DFT results

Task: estimate the DFT-PBEsol result for Ge3Si5 [Cmm2] (-0.8% uniaxial strain along [010]) (remark: without LO-TO splitting).
Answer: highest Γ-point phonon frequency 483 cm^-1

Q: What does DFT-PBE give for 2H-AlP (remark: without LO-TO splitting)?
A: The highest Γ-point phonon frequency is 426 cm^-1.

Task: estimate the DFT-PBEsol result for beta-Mg3As2 (-1% (10-10) biaxial strain) (remark: without LO-TO splitting).
Answer: highest Γ-point phonon frequency 288 cm^-1

Q: What does MACE-MPA-0 (machine-learned potential) give for NbIn7 [#229] (remark: without LO-TO splitting)?
A: The highest Γ-point phonon frequency is 133 cm^-1.

Q: What does non-SCC DFTB (tight binding) give for Si5C3 [#215] (+3% (001) biaxial strain) (remark: without LO-TO splitting)?
A: The highest Γ-point phonon frequency is 723 cm^-1.

Q: What does DFT-PBE give for a two-dimensional (2D) nanosheet of HfSeTe (remark: without LO-TO splitting)?
A: The highest Γ-point phonon frequency is 204 cm^-1.

Q: What does GFN1-xTB (tight binding) give for Ga2AlP3 [#119] (-2.4% (001) biaxial strain) (remark: without LO-TO splitting)?
A: The highest Γ-point phonon frequency is 403 cm^-1.

Task: estimate the PET-OMAD-S (machine-learned potential) result for Pb6Zn2S3Se5 [#6] (remark: without LO-TO splitting).
Answer: highest Γ-point phonon frequency 317 cm^-1

Task: estimate the MACE-MPA-0 (machine-learned potential) result for In2GaAlS6 [Cm] (remark: without LO-TO splitting).
Answer: highest Γ-point phonon frequency 357 cm^-1

Q: What does SevenNet-l3i5 (machine-learned potential) give for PbSO4 [#31] (remark: without LO-TO splitting)?
A: The highest Γ-point phonon frequency is 1046 cm^-1.
As measured, PbSO4 (Pnma) has a highest zone-centre phonon of 1157 cm⁻¹ (Raman).

Q: What does PET-MAD-S 1.6 (machine-learned potential) give for TaNbN2 [#174] (remark: without LO-TO splitting)?
A: The highest Γ-point phonon frequency is 735 cm^-1.

Task: estimate the DFT (LDA) result for CoNiAl2 [#123] (+1.2% (100) biaxial strain) (remark: without LO-TO splitting).
Answer: highest Γ-point phonon frequency 387 cm^-1

Task: estimate the DFT-PBE result for MgZn3O4 [Pmm2] (+0.75% biaxial strain in the (001) plane) (remark: without LO-TO splitting).
Answer: highest Γ-point phonon frequency 530 cm^-1

Task: estimate the MACE-MPA-0 (machine-learned potential) result for Ba2BiNbO6 [P4/mmm] (remark: without LO-TO splitting).
Answer: highest Γ-point phonon frequency 672 cm^-1

Task: estimate the PET-MAD-S 1.6 (machine-learned potential) result for fluorite-type PbF2 (remark: without LO-TO splitting).
Answer: highest Γ-point phonon frequency 252 cm^-1
In experiments on it, the highest zone-centre phonon is 257 cm⁻¹ (300 K, Raman scattering).

Task: estimate the MACE-MPA-0 (machine-learned potential) result for CdCo6Ge6 [#191] (remark: without LO-TO splitting).
Answer: highest Γ-point phonon frequency 311 cm^-1

Q: What does DFT-PBEsol give for layered hexagonal ScN (remark: without LO-TO splitting)?
A: The highest Γ-point phonon frequency is 502 cm^-1.
Experiment gives ScN (Fm-3m) a highest zone-centre phonon of 340.7 cm⁻¹ (film, spectroscopic ellipsometry).

Q: What does DFT-r2SCAN give for In5GaN6 [Pmm2] (remark: without LO-TO splitting)?
A: The highest Γ-point phonon frequency is 628 cm^-1.

Task: estimate the DFT-PBEsol result for Ga2AlAs3 [#44] (+2% [010] uniaxial strain) (remark: without LO-TO splitting).
Answer: highest Γ-point phonon frequency 349 cm^-1

Task: estimate the revPBE result for YIn2N3 [#164] (remark: without LO-TO splitting).
Answer: highest Γ-point phonon frequency 536 cm^-1

Task: estimate the SevenNet-0 (machine-learned potential) result for TaCo2 [#227] (remark: without LO-TO splitting).
Answer: highest Γ-point phonon frequency 311 cm^-1

Task: estimate the DFT-PBEsol result for 4H-GeC (remark: without LO-TO splitting).
Answer: highest Γ-point phonon frequency 768 cm^-1

Q: What does PET-OMAD-S (machine-learned potential) give for CdZnO2 [#156] (+2.4% equibiaxial strain in (0001), other strain components zero) (remark: without LO-TO splitting)?
A: The highest Γ-point phonon frequency is 493 cm^-1.

Task: estimate the DFT-PBEsol result for InAlSb2 [P-4m2] (+1% uniaxial strain along [100]) (remark: without LO-TO splitting).
Answer: highest Γ-point phonon frequency 305 cm^-1

Q: What does PET-MAD-S 1.6 (machine-learned potential) give for InGaN2 [P3m1] (+1.5% uniaxial strain along [1-100]) (remark: without LO-TO splitting)?
A: The highest Γ-point phonon frequency is 656 cm^-1.

Task: estimate the PET-OMAD-S (machine-learned potential) result for a two-dimensional (2D) nanosheet of Sb2TaNbS8 (in-plane ε_xx = ε_yy = -1%) (remark: without LO-TO splitting).
Answer: highest Γ-point phonon frequency 342 cm^-1

Task: estimate the rev-vdW-DF2 result for tetragonal BiOBr [#129] (uniaxial [100] strain of +1.5%, laterally clamped) (remark: without LO-TO splitting).
Answer: highest Γ-point phonon frequency 444 cm^-1

Q: What does DFT (LDA) give for a two-dimensional (2D) nanosheet of MoSe2 (at the lattice parameters of MoS2) (remark: without LO-TO splitting)?
A: The highest Γ-point phonon frequency is 368 cm^-1.

Q: What does DFT-PBEsol give for TiGeO4 [#65] (at 7.5 gigapascals) (remark: without LO-TO splitting)?
A: The highest Γ-point phonon frequency is 837 cm^-1.

Task: estimate the DFT-PBE result for WMoO4 [Cmmm] (+1.5% uniaxial strain along [010], other dimensions held) (remark: without LO-TO splitting).
Answer: highest Γ-point phonon frequency 693 cm^-1

Task: estimate the GFN1-xTB (tight binding) result for GaAlP2 [#156] (at 1 gigapascals) (remark: without LO-TO splitting).
Answer: highest Γ-point phonon frequency 381 cm^-1

Q: What does PBE+D3(BJ) give for HfPtS4 [#10] (remark: without LO-TO splitting)?
A: The highest Γ-point phonon frequency is 347 cm^-1.